First-principles data

* ordered Cd₀.₄Zn₀.₆O (space group Cm), +2.4% axial strain in the [100] direction: LMBJ calculated smallest direct gap 1.925 eV; vs expt.: Cd0.4Zn0.6O (alloy, wurtzite, P63mc): optical gap = 2.95 eV (direct, electrodeposited polycrystalline film, optical transmission)
* ordered Mg₀.₂Zn₀.₈O (space group R3m): DFT-HSE06 calculated smallest direct gap 2.708 eV, harmonic mean of the directional hole effective masses 0.829 m₀; vs expt.: Mg0.2Zn0.8O (alloy, Fm-3m): smallest direct gap = 4.73 eV (film, abstract says band gap)
* GeS₂ (space group P4₂/nmc), shear strain of +3.6% between the [100] and [001] directions: DFT (LDA) calculated smallest direct gap 1.082 eV
* SbGaO₃ (space group Pcca): N12-SX calculated smallest direct gap 2.975 eV